formula	symmetry	system	functional	remark	result	observed
monoclinic Bi1 Br1 I2 Sb2	No. 4	-	PBE+D4	doubtful: it includes the strain energy of another functional's geometry	E_form -0.35 eV per atom	-
trigonal C5 Si4 Sn1	No. 156	neutral vacancy on the silicon sublattice (V_Si) (site 2 of 4), 30-atom supercell, referenced to the pure elements	PET-OMat-S (machine-learned potential)	-	energy of formation 6.92 eV	-
tetragonal As1 Li1 Si1 Zr1	No. 129	-	DFT-PBEsol	-	theoretical E_gap 0.00 eV	-
monoclinic MgV2O6 (magnesium metavanadate)	No. 12	(010) face, slab thickness = 6.9 Å	DFT (r2SCAN)	-	electron affinity (EA) 4.89 eV	-
Si2CGe	P3m1	neutral Ge-on-C antisite (site 2 of 2), 32-atom cell	DFT-PBEsol	-	average outward relaxation of the first-neighbor shell around the defect 0.290 Å; maximum change in position of a host atom 0.523 Å	-
3R-MoS2	R3m	sheet, 2 layers	DFT (LDA)	doubtful	IP 5.63 eV	MoS2 (2H monolayer, P63/mmc): ionisation energy = 6.02 eV (monolayer, UPS)
WO3	Pm-3m	neutral W vacancy, 32-atom cell	PBEsol+U	-	total magnetization of the cell 6 μB; maximum local spin moment 0.852 μB	-
chalcopyrite silver indium selenide	No. 122	(110) face, slab thickness = 6.4 Å	r2SCAN+D3(BJ)-ATM	-	theoretical E_gap 1.75 eV	bulk AgInSe2 (I-42d): band gap = 1.18 eV
rhombohedral Ga2 In1 O6 Sc1	No. 146	germanium-for-scandium substitution (Ge_Sc), 1 of 4 replaced	MACE-MPA-0 (machine-learned potential)	-	energy of substitution 5.03 eV	-
orthorhombic platinum silicide	-	antimony-for-silicon substitution (Sb_Si), 6.25% Sb doping	DFT-PBE	-	D(E) averaged from about 0.4 eV below to about 0.4 eV above E_F 0.275 states/eV per atom	-
rhombohedral Al1 As4 Ga3	No. 160	(11-20) face, slab thickness = 10.0 Å	DFT (LDA)	doubtful: it includes the strain energy of another functional's geometry	surface energy 0.84 J/m²	-
hexagonal Ge3 N8 Si3	No. 174	carbon-for-nitrogen substitution (C_N) (next to 3 Si), 1 of 16 replaced	HSE06@PBE	-	theoretical occupied-unoccupied gap 1.894 eV; total magnetization of the cell 1 μB; maximum local spin moment 0.231 μB	-
cubic PdSi (palladium monosilicide)	No. 198	-	DFT-PBE	-	cell length a 4.882 Å; density 7.679 g cm⁻³; average nearest-neighbor distance ⟨d_NN⟩ 2.580 Å; mean bond length at the Si site for 13-fold coordination 2.800 Å	PdSi (MnP type, Pnma): density = 7.693 g/cm³ (X-ray density)
orthorhombic Se3 Te2 Zn5	No. 44	-	DFT-PBEsol	-	B_0 58 GPa	-
Y6Sc4InGaN12	C2/m	-	MACE-MPA-0+D3(BJ) (machine-learned potential)	-	Γ-point frequency of the computational cell's topmost phonon branch 646.9 1/cm	-
4H-germanium	-	-	PET-MAD-S 1.6 (machine-learned potential)	-	V/N 23.0 A^3/atom	Ge (Fd-3m): volume = 22.63 Å³/atom (298 K, diffraction)
Heusler TiFe2Sn	-	(110) face, slab thickness = 8.4 Å	DFT-PBEsol	doubtful	average nearest-neighbor distance ⟨d_NN⟩ 2.449 Å; film thickness t from the outermost nuclear positions 6.898 Å; min. internuclear distance 2.372 Å	-
tetragonal BaFe2As2	I4/mmm	(101) surface, 7.5 Å film	DFT-PBEsol	doubtful: a missing or small moment may come from starting with too little spin, or none	surface energy 1.24 J/m²	-
orthorhombic SiO2 (silica)	No. 20	(110) face, slab thickness = 4.3 Å	DFT-PBE	-	IP 8.35 eV	SiO2 (amorphous): ionisation energy = 9.4 eV
Ta2VN3	P-62m	(10-11) surface, 4.8 Å film	DFT (r2SCAN)	-	IP 3.94 eV	-
FeB-type lanthanum monosilicide	-	-	DFT (r2SCAN)	-	D(E) averaged from about 0.2 eV below to about 0.2 eV above E_F 0.821 states/eV per atom	-
Ni	Fm-3m	(111) surface, 12.0 Å film	DFT-PBEsol	-	surface energy 2.31 J/m²	Ni (Fm-3m): mean surface energy = 2.28 J/m² (solid-vapor surface)
Cu2O	Pn-3m	(111) surface, 7.5 Å film	vdW-DF-C09	doubtful: it includes the strain energy of another functional's geometry	surface energy 1.24 J/m²	-
LaTi2TaO8	I-4m2	(100) surface, 10.6 Å film	DFT-PBE	-	IP 6.71 eV	-